Calculated properties

tetragonal La$_{5}$Ag$_{4}$Sn in #123 (+2.25% shear deformation between [110] and [001]) was studied in BLYP, where its density of states within about 0.2 eV of the Fermi level equals 1.164 states/eV per atom, its energy relative to the unstrained cell equals 0.707 meV/atom and its shear stress equals 0.346 GPa.

Within r²SCAN, monoclinic BaMo$_{2}$O$_{5}$ in #12 (at the lattice parameters of BaTi$_{2}$O$_{5}$) is found to have a mean distance to the nearest neighbour of 2.024 Å and a mean distance from the Mo site to its first shell of neighbours of 2.040 Å.

monoclinic C$_{10}$H$_{10}$Cl$_{4}$N$_{2}$Pt in #12 (pressurized to 6 GPa) was studied in r2SCAN+D3(BJ), where its longest distance from H to its first shell of neighbours equals 1.079 Å and its change in volume equals -16.07 %.

rhombohedral VZrCN in #160 was studied in rVV10 (remark: doubtful: it includes the strain energy of another functional's geometry), where its energy of formation equals -0.99 eV per atom.

tetragonal Zn$_{3}$BN$_{3}$ in #123 was studied in HSE, where its calculated band gap equals 0.00 eV.

orthorhombic Fe$_{4}$PtPdNi$_{2}$ in #65 (pressurized to 10 GPa) was studied in DFT-LDA, where its net moment equals 1.52 μB per atom.

tetragonal Sr$_{2}$Cu$_{2}$ZnO$_{2}$S$_{2}$ in #139 was studied in HSE, where its calculated band gap equals 2.25 eV. Experimentally, it has a band gap of 2.5 eV.

CrAs2Se6 in R3 (+0.8% biaxial strain in the (0001) plane) was studied in DFT-LDA (remark: doubtful: the run may have ended in a false, metastable or unconverged electronic or spin state), where its density of states within about 0.2 eV of the Fermi level equals 1.111 states/eV per atom and its largest spin moment on one atom equals 0.000 μB.

ZnAl2SnN4 in Pm (+1% biaxial strain in the (001) plane) was studied in r²SCAN, where its energy relative to the unstrained cell equals 2.500 meV/atom and its mean in-plane stress, positive in tension equals 3.539 GPa.

tetragonal WFePt$_{6}$ in #123 was studied in MACE-MPA-0 (machine-learned potential), where its energy of formation equals -0.22 eV per atom.

Within LAK, monoclinic Ta$_{2}$NbVC$_{3}$ in #8 (at the lattice parameters of Ta$_{2}$HfVC$_{3}$) is found to have a density of states within about 0.2 eV of the Fermi level of 0.423 states/eV per atom.

Within DFT-LDA, TiCoBi in F-43m (remark: without LO-TO splitting) is found to have a top optical phonon of 250 cm⁻¹.

Within r²SCAN, defect chalcopyrite HgIn2Te4 in I-4 is found to have a mean electron mass of 0.10 electron masses.

Mo3CAs in Cmcm (+1.5% biaxial strain in the (001) plane) was studied in HSE, where its volume equals 13.6 Å³ per atom.

Within r²SCAN, monoclinic Cd$_{3}$Hg$_{2}$Se$_{2}$Te$_{3}$ in #8 (-0.8% (001) biaxial strain) is found to have a volume of 32.5 Å³ per atom.

trigonal V$_{3}$MnAl$_{2}$C$_{2}$ in #156 was studied in SCAN+rVV10, where its net moment equals 0.34 μB per atom.

Within GGA-PBEsol, hexagonal Hf$_{2}$N$_{2}$Se in #194 is found to have an elastic constant C33 of 274.5 GPa, an elastic constant C44 of 86.63 GPa, a Poisson's ratio (Hill average) of 0.302, a longitudinal speed of sound in a polycrystal of 5.134 km/s, a transverse speed of sound in a polycrystal of 2.736 km/s and an elastic Debye temperature of 372.6 K.

Within PET-OMAD-S (machine-learned potential), SnSi6C3Ge4 in Imm2 (remark: without LO-TO splitting) is found to have a top optical phonon of 621 cm⁻¹.

cubic sodium tantalate in #221 was studied in evGW0@r2SCAN, where its calculated band gap equals 4.10 eV. In experiments on NaTaO3 (orthorhombic, Pnma), the band gap is 4.1 eV (direct).

Within MACE-MPA-0 (machine-learned potential), orthorhombic Mn$_{5}$Al$_{6}$ in #71 is found to have a lowest optical phonon at the zone centre (negative if imaginary) of 114.1 cm⁻¹.

Within r²SCAN, rhombohedral SrPd$_{4}$O$_{8}$ in #166 is found to have an energy of formation of -0.84 eV per atom.

CoRu7 in Fm-3m (on the lattice of CoNi7) was studied in r2SCAN+rVV10, where its net moment equals 0.00 μB per atom.

cubic BePb$_{3}$S$_{4}$ in #215 was studied in HSE (remark: doubtful: it includes the strain energy of another functional's geometry), where its energy of formation equals -0.40 eV per atom.

Within PET-OMat-S (machine-learned potential), PtNiCuAl in Pmmm is found to have a shear modulus (Hill average) of 79.61 GPa, a Young's modulus (Hill average) of 208.0 GPa, a Poisson's ratio (Hill average) of 0.307, a longitudinal speed of sound in a polycrystal of 5.074 km/s, a transverse speed of sound in a polycrystal of 2.680 km/s and an elastic Debye temperature of 380.4 K.